First-principles data

rutile MgF2 (P42/mnm) | LAK | modulus of elasticity in shear (isotropic) 55.9 GPa | polycrystalline elastic modulus E 144 GPa | isotropic Poisson's ratio 0.284 | single-crystal elastic constant C11 149 GPa | single-crystal elastic constant C12 104 GPa | single-crystal elastic constant C13 69.8 GPa [expt.: shear modulus = 54.5 GPa (polycrystal), Young's modulus = 140 GPa (single crystal), Poisson's ratio = 0.27 (polycrystal, hot pressed), C11 = 140.8 GPa (single crystal, 300 K), C12 = 88 GPa (single crystal), C13 = 62.9 GPa (sellaite, single crystal)]
L21 Pd2HfAl | BEEF-vdW | lattice parameter a 6.450 Å [expt.: a = 6.37 Å (L2_1, polycrystal, powder XRD Rietveld)]